First-principles data

Within optB88-vdW, MnCo2Ni in P4/mmm is found to have an energy of formation of 0.01 eV/atom.
Within PET-OMat-S (machine-learned potential), NiAuSn6Bi2 in P2 is found to have an energy of formation of -0.05 eV/atom.
Within r2SCAN, HfVN2 in P4/mmm (remark: not the ground state; doubtful: it includes the strain energy of another functional's geometry) is found to have an energy of formation of -1.65 eV/atom.
Within SevenNet-l3i5 (machine-learned potential), RuCoAl2 in P4/mmm is found to have an energy of formation of -0.66 eV/atom.
bismuth niobate (BiNbO4) in I-4m2 was studied in RPBE (remark: doubtful: it includes the strain energy of another functional's geometry), where its energy of formation equals -1.82 eV/atom.
NiCu2AuSn2 in I4mm was studied in LAK, where its energy of formation equals 0.06 eV/atom.
beta-Si3N4 in P63/m (started as P63) was studied in PBE (remark: doubtful: it includes the strain energy of another functional's geometry), where its energy of formation equals -1.10 eV/atom. In experiments on Si3N4 (P63/m), the formation enthalpy is -828 kJ/mol, or -1.226 eV/atom (powder, 298.15 K, fluorine combustion calorimetry).
calcium stannate (CaSnO3) in P4mm was studied in PBE+D3(BJ) (remark: doubtful: it includes the strain energy of another functional's geometry), where its energy of formation equals -2.19 eV/atom.